formula & space group & case & theory & remark & result & expt. \\
\hline
CdCa2I6 & C2/m & - & HLE17 & doubtful & effective mass of electrons 0.59 m_e & - \\
ZrBaAs2 & P6_3/mmc & - & PET-OMat-S (machine-learned potential) & - & bulk modulus 62 GPa & - \\
PtRh4Ti & F-43m & - & SevenNet-l3i5 (machine-learned potential) & - & atomic volume 15.2 Å³ per atom & - \\
Al3Sc2La & P4/mmm & - & r²SCAN & - & near-Fermi-level density of states (DOS, window half-width ≈ 0.2 eV) 0.487 states/eV per atom; Drude ħω_p (rms average over x, y and z) 3.290 eV; basal-plane Drude plasma energy ħω_p 3.744 eV; Drude plasma frequency for light polarized along c 2.108 eV; orientation-averaged ρλ product 19.94 10⁻¹⁶ Ω m²; (ρλ)_ab 15.59 10⁻¹⁶ Ω m² & - \\
InAlSTe & Pm & -1% biaxial strain in the (001) plane & PET-OMAD-S+D3(BJ) (machine-learned potential) & doubtful: it relaxed to a cell whose proportions differ from the given one's by over 8% & E(ε) − E(0) 0.934 meV atom⁻¹; ⟨σ_∥⟩ (tension positive) -0.656 GPa & - \\
Bi2InTlS4 & R-3m & SL with (m, n) = (1, 1) & WC & doubtful: the gap is so narrow that the bands may be crossed or inverted & theoretical band gap 0.03 eV & - \\
AlB2-type HfB2 & P6/mmm & uniaxial strain ∥ [11-20]: +3% & r²SCAN & - & atomic volume 10.1 Å³ per atom & unstrained HfB2 (P6/mmm): volume 9.90 Å³/atom (diffraction) \\
CuNaS & P6_3/mmc & - & GGA-PBEsol & - & lowest optical phonon frequency at Γ (imaginary shown as negative) 62.45 cm^-1 & - \\
SnZnCo2 & I4/mmm & - & GGA-PBEsol & - & atomic volume 12.9 Å³ per atom & - \\
NiIrCa2 & R3m & - & r2SCAN+D3(BJ) & - & total magnetic moment per atom 0.09 μ_B/atom & - \\
Mg2SeTe & R3m & - & r²SCAN & - & ΔE relative to P3m1 3.82 meV atom⁻¹ & - \\
Cu2Cs2Cl2IBr & Amm2 & - & MACE-MPA-0 (machine-learned potential) & - & formation energy -1.19 eV/atom & - \\